First-principles data

Task: estimate the HSEsol result for KAsSe2 (space group Cc).
Answer: calculated smallest direct gap 2.41 eV

Q: What does BLYP give for rock-salt YbTe?
A: The cell parameter a is 6.466 angstrom.
In the lab, it shows a = 6.34 Å (NaCl type).

Q: What does LDA give for scheelite-type CaMoO4 (space group I41/a)?
A: The second-order elastic constant C33 is 145 GPa, the second-order elastic constant C44 is 35.7 GPa and the second-order elastic constant C66 is 41.7 GPa.
In experiments on CaMoO4 (I41/a), the C33 is 126 GPa (single crystal, 293 K), the C44 is 36.9 GPa (tetragonal 4/m, single crystal) and the C66 is 45.1 GPa (single crystal).

Q: What does PBE give for diaspore (AlO(OH)) (space group Pnma)?
A: The calculated smallest direct gap is 5.54 eV.

Task: estimate the HSE06 result for beta-Ga2O3 (space group C2/m).
Answer: bulk modulus B 181 GPa
In experiments on Ga2O3 (C2/m), the bulk modulus is 185 GPa (β, single crystal).

Task: estimate the rVV10 result for post-perovskite CaIrO3.
Answer: cell volume per atom 12 A^3/atom
As measured, it has a volume of 11.29 Å³/atom (2 K, diffraction).

Task: estimate the RPA result for hexagonal MnPtGa (space group P63/mmc) (on the r2SCAN structure).
Answer: atomisation energy per atom 4.22 eV per atom

Q: What does PBE0 give for chalcopyrite AgAlSe2 (space group I-42d)?
A: The cell volume per atom is 25 A^3/atom.
In experiments on it, the volume is 23.83 Å³/atom (diffraction).

Task: estimate the r²SCANh result for B20 RuGe (space group P213).
Answer: calculated smallest direct gap 0.69 eV
As measured, it has a band gap of 0.15 eV (B20 cubic, ceramic, electrical resistivity).

Q: What does r²SCAN0 give for Cd3As2 (space group I41/acd)?
A: The calculated Eg is 0.9 eV.
Experiment gives it an optical gap of 0.08 eV (5 K, infrared reflectivity).

Task: estimate the BLYP result for UB2 (space group P6/mmm).
Answer: formation energy -0.5 eV per atom
As measured, it has a formation enthalpy of -39.3 kcal/mol, or -0.568 eV/atom (298 K).

Q: What does r²SCAN+D3 give for calcite-type MgCO3?
A: The second-order elastic constant C33 is 164 GPa, the second-order elastic constant C44 is 61.7 GPa and the second-order elastic constant C66 is 98.9 GPa.
Experiment gives MgCO3 (R-3c) a C33 of 157 GPa (Brillouin scattering), a C44 of 54.8 GPa (magnesite) and a C66 of 93 GPa (Brillouin scattering).

Task: estimate the rev-vdW-DF2 result for chalcopyrite CuInSe2 (space group I-42d).
Answer: cell parameter a 5.832 angstrom and c-axis lattice parameter 11.743 angstrom
In experiments on it, a = 5.8, c = 11.5 Å (chalcopyrite).

Task: estimate the HSE06 result for monoclinic TlAsSe2 (space group P21/c) (remark: it relaxed far from the starting structure).
Answer: formation energy -0.3 eV per atom

Task: estimate the HSE06 result for orthorhombic IrS2 (space group Pnma).
Answer: formation energy -0.6 eV per atom
As measured, IrS2 (Pnma) has a formation enthalpy of -138 kJ/mol.

Task: estimate the vdW-DF3-opt2 result for CdCl2-type FeCl2 (remark: in its own antiferromagnetic order).
Answer: magnetization M 0.0 μ_B/atom
When it is measured, the saturation moment per atom is 1.467 μB (single crystal, in a saturating field, 4.2 K, saturation magnetisation above the metamagnetic transition).

Q: What does r²SCAN+rVV10 give for rhombohedral KBO2 (space group R-3c)?
A: The cell volume per atom is 14 A^3/atom.
Experiment gives it a volume of 14.37 Å³/atom (diffraction).

Task: estimate the G0W0@r²SCAN, plus r²SCAN's shift by spin-orbit coupling result for hexagonal Bi3(TeO6)(BO3) (space group P63) (geometry optimized with r2SCAN).
Answer: calculated smallest direct gap 4.17 eV

Task: estimate the HSE06, corrected for spin-orbit coupling result for monoclinic Cs2Hg3I8 (space group Cm) (remark: it relaxed far from the starting structure).
Answer: calculated smallest direct gap 2.54 eV

Task: estimate the revTPSS result for post-perovskite CaPtO3.
Answer: second-order elastic constant C33 315 GPa, second-order elastic constant C44 68.0 GPa and second-order elastic constant C66 90.1 GPa

Task: estimate the PBE0 result for α-quartz GeO2.
Answer: calculated smallest direct gap 6.32 eV
When it is measured, the band gap is 6.6 eV (hexagonal, quartz type).

Task: estimate the RPBE result for scheelite LiYF4.
Answer: second-order elastic constant C33 130 GPa, second-order elastic constant C44 32.9 GPa and second-order elastic constant C66 23.7 GPa
Experiment gives LiYF4 (I41/a) a C33 of 156 GPa (tetragonal, single crystal, 298 K), a C44 of 40.6 GPa (ultrasonic) and a C66 of 17.7 GPa (tetragonal, single crystal, 298 K).

Q: What does B3LYP give for orthorhombic Ag8GeS6 (space group Pna21) (remark: it relaxed far from the starting structure)?
A: The cell volume per atom is 22 A^3/atom.
Measurements on it find a volume of 19.99 Å³/atom (diffraction).

Task: estimate the r²SCAN+rVV10 result for CaCu5-type LaNi5 (space group P6/mmm).
Answer: aggregate shear modulus 65.1 GPa, aggregate Young's modulus 171 GPa, Poisson's ratio (polycrystalline average) 0.313, second-order elastic constant C11 224 GPa, second-order elastic constant C12 118 GPa and second-order elastic constant C13 100 GPa
Measurements on it find a shear modulus of 55.5 GPa (single crystal), a Young's modulus of 162.8 GPa (0 K, resonant ultrasound), a Poisson's ratio of 0.31 (ultrasound), a C11 of 190 GPa (hexagonal), a C12 of 96.9 GPa (hexagonal) and a C13 of 84.8 GPa (hexagonal).

Q: What does r²SCAN give for perovskite EuTiO3 (space group Pm-3m)?
A: The formation energy is -3.5 eV per atom.

Task: estimate the G0W0@r²SCAN result for orthorhombic YFeO3 (space group Pnma) (on the r2SCAN+U structure).
Answer: calculated smallest direct gap 2.93 eV
When YFeO3 (Pnma) is measured, the band gap is 2.6 eV.

Q: What does HSE06+D3 give for Ru2Si3 (space group Pbcn)?
A: The cell volume per atom is 13 A^3/atom.
Experimentally, it has a volume of 13.45 Å³/atom (diffraction).

Task: estimate the PBE0 result for rhombohedral AgBiP2Se6 (space group R-3) (r2SCAN+rVV10 optimized structure).
Answer: calculated Eg 2.7 eV
Experimentally, it has a band gap of 1.6 eV (an indirect gap, at 20 K, by optical transmission, on a thin flake).

Q: What does revPBE+D3 give for diaoyudaoite (NaAl11O17)?
A: The calculated Eg is 4.7 eV.
In experiments on it, the band gap is 6.0 eV (β-alumina).

Task: estimate the revPBE result for eulytine (Bi4Si3O12).
Answer: cell parameter a 10.587 angstrom
In experiments on it, a = 10.3 Å (eulytite, neutron diffraction).

Q: What does HSE06+D3 give for Ba2ZnSi2O7 (space group C2/c)?
A: The static dielectric constant is 9.
Experiment gives Ba2ZnSi2O7 (C2/c) a static permittivity of 7.5 (ceramic, at microwave frequency).

Task: estimate the PBE0 result for InSb2Se4Br (space group C2/m).
Answer: cell parameter a 21.501 angstrom, b-axis lattice constant 4.004 angstrom, c-axis lattice parameter 12.511 angstrom and β 120.38 °
Experimentally, InSb2Se4Br (C2/m) has a = 20.772, b = 4.002, c = 11.939 Å (293 K, X-ray diffraction, on the paper's own axes).